Calculated properties

Within DFT-PBEsol, rock salt AlN (-1% biaxial strain in the (111) plane) is found to have a static dielectric constant κ of 17.0. Experiment gives unstrained AlN (wurtzite, P63mc) a static permittivity of 8.5 (300 K). Within MS2, ordered AlP0.5As0.5 in P3m1 (+0.75% biaxial strain in the (0001) plane) is found to have a computed E_g^dir of 2.611 eV. ε-InSe in P-6m2 was studied in DFT (LDA), where its mean atomic volume equals 27.7 Å³/atom. Within DFT-r2SCAN, shcherbinaite (V2O5) is found to have a reciprocal of the direction-averaged inverse hole effective mass of 2.581 m_0. ordered GaTe0.5Se0.5 in P-3m1 (+1.5% uniaxial strain along [1-100]) was studied in r2SCAN+rVV10 (remark: without LO-TO splitting), where its highest phonon wavenumber at q = 0 (without LO–TO splitting) equals 294 cm-1. Within HSE06@PBE, a nanosheet of InS is found to have a valence band maximum below the vacuum level of 6.92 eV. Li2PtGa in F-43m was studied in DFT-r2SCAN, where its elastic stiffness constant C44 equals 66.12 GPa and its Poisson's ratio (Voigt–Reuss–Hill average) equals 0.323. NiAgCu in P3m1 was studied in EAM (force field), where its elastic stiffness constant C44 equals 27.84 GPa, its Poisson's ratio (Voigt–Reuss–Hill average) equals 0.383, its polycrystalline P-wave velocity equals 4.123 km s⁻¹, its shear sound speed (polycrystalline) equals 1.798 km s⁻¹ and its Debye temperature Θ_D from the average sound velocity equals 252.1 K. TaRu2 in Fd-3m was studied in DFT-PBE, where its density equals 13.65 g/cm^3, its nearest-neighbor distance averaged over all atoms equals 2.691 Å, its lattice parameter a equals 7.198 Å and its average nearest-neighbor distance at the 16-coordinate Ta site equals 3.017 Å. Within optB88-vdW+U, cubic PbTiO3 in Pm-3m (started as Pmmm) is found to have a computed E_g of 2.25 eV. Within Tersoff (force field), Ge3Si2 in R3m (-0.8% biaxial strain in the (0001) plane) is found to have a mean atomic volume of 21.3 Å³/atom. TiNbSi4 in F222 (+1.5% biaxial strain in the (100) plane, other dimensions held) was studied in MACE-MPA-0 (machine-learned potential), where its E(ε) − E(0) equals 9.012 meV/atom and its average in-plane stress (tensile positive) equals 6.355 GPa. Within DFT (LDA), CoRuGeSi in Pmm2 (on the lattice of CoNiGeSi) is found to have a magnetic moment of 0.11 μ_B/atom. Within EAM (force field), 4H-Au in P63/mmc (+1.5% uniaxial strain along [0001]) is found to have a mean atomic volume of 17.0 Å³/atom. Experiment gives unstrained Au (Fm-3m) a volume of 16.88 Å³/atom (293 K, diffraction). ordered Ga0.5Al0.5P in R3m (+4.5% biaxial strain in the (0001) plane) was studied in DFT-PBEsol, where its strain perpendicular to the (0001) plane equals -2.106 %. MgZn5O6 in Cm was studied in DFT-PBE, where its electron effective mass m* equals 0.18 m_0. Within GFN1-xTB (tight binding), ordered In0.6Ga0.4P in R3m (-1.5% uniaxial strain along [11-20]) is found to have an E(ε) − E(0) of 1.429 meV/atom and a uniaxial stress (tension positive) of -1.260 GPa. Within HSE06@PBE, Li8HfO6 in R-3 (-1% biaxial strain in the (0001) plane) is found to have a computed E_g of 7.27 eV. Mg2ZnO3 in P-6m2 (+2.4% uniaxial strain along [1-100]) was studied in HSE06@PBE, where its computed E_g^dir equals 4.027 eV. Within GW (G0W0 from PBE), Ca2NH in P-3m1 (on the lattice of Ca2NF) is found to have a computed E_g^dir of 2.634 eV. Within LAK, Sr2TiMnO6 in P4/mmm (+2% uniaxial strain along [100], other dimensions held) (remark: not the ground state; doubtful) is found to have a DOS within ~0.2 eV of E_F of 0.032 states/eV per atom and a near-E_F spin polarization of -33.47 %. A nanosheet of TiSnS4 (+1.5% uniaxial strain along a shortest lattice vector) was studied in DFT-PBE, where its E(ε) − E(0) equals 1.333 meV/atom and its uniaxial stress (tension positive) equals 0.941 N/m. CsK3Hg4Sb4 in P2/m (+1.5% uniaxial strain along [100]) was studied in DFT-PBE, where its longest Hg bond length in the first coordination shell equals 2.861 Å and its mean transverse strain ε_trans equals -0.486 %. ordered Mg0.75Cd0.25O in Pm-3m was studied in DFT-HSE06, where its computed E_g^dir equals 4.737 eV.